Computed values

At the PET-OMAD-S (machine-learned potential) level, SrLa3Zn2 intermetallic in P4/mmm shows a G_VRH of 13.26 GPa, an aggregate Young's modulus Y (VRH) of 34.39 GPa, a stiffness matrix element C11 of 45.33 GPa, a stiffness matrix element C12 of 32.60 GPa, a stiffness matrix element C13 of 20.48 GPa and a stiffness matrix element C33 of 29.62 GPa.

In experiments on unstrained BaF2 (fluorite, Fm-3m), the highest zone-centre phonon is 240.9 cm⁻¹ (single crystal, 300 K, Raman spectroscopy). At the GGA-PBEsol level, cubic BaF2 (biaxial ε∥ = -0.8%, (110) plane) (remark: without LO-TO splitting) shows a maximum zone-center phonon frequency (no LO-TO splitting) of 249 1/cm.